Calculated properties

In2O3 (No. 12)
functional: HSE06@PBE
calculated E_g^dir: 2.479 eV
measured: In2O3 (cubic bixbyite, Ia-3): band gap = 2.9 eV

AlBN2 (P3m1), (11-20) surface, 4.3 Å film
functional: HSE06@PBE
calculated E_g^dir: 3.214 eV

alpha-SnSe (Pnma), sheet, 1 layer
functional: HSE06@PBE
calculated E_g^dir: 1.464 eV
measured: bulk SnSe (orthorhombic (GeS-type, Pnma)): smallest direct gap = 1.07 eV (single crystal, 20 K, photoreflectance)

CsLaNF (No. 160), (11-20)-oriented surface, d_slab = 3.9 Å
functional: DFT (PBE)
calculated E_g^dir: 0.961 eV

Si3C2Ge (C2221), (110) surface, 9.1 Å film
functional: HSE06@PBE
calculated E_g^dir: 1.363 eV

Cd2Zn3S3Se2 (R3m), (11-20) surface, 3.9 Å film
functional: DFT-LDA
calculated E_g^dir: 2.324 eV

Cd2MgS3 (No. 156)
functional: HSE06@PBE
calculated E_g^dir: 2.545 eV

K2Be2AsP (No. 187)
functional: HSE06@PBE
calculated E_g^dir: 1.819 eV

Y2ScInN4 (No. 119), (100)-oriented surface, d_slab = 4.8 Å
functional: DFT-LDA
calculated E_g^dir: 0.983 eV

wurtzite GaAs, (10-10)-oriented surface, d_slab = 10.5 Å
functional: PBE0@PBE
calculated E_g^dir: 2.189 eV
measured: bulk GaAs (cubic, F-43m): band gap = 1.42 eV (direct)

K5Cl3Br2 (No. 12), (100)-oriented surface, d_slab = 19.9 Å
functional: HSE06@PBE
calculated E_g^dir: 5.115 eV

CaMg2Sb2 (No. 164), (10-11)-oriented surface, d_slab = 17.7 Å
functional: hybrid DFT (HSE06)
calculated E_g^dir: 1.643 eV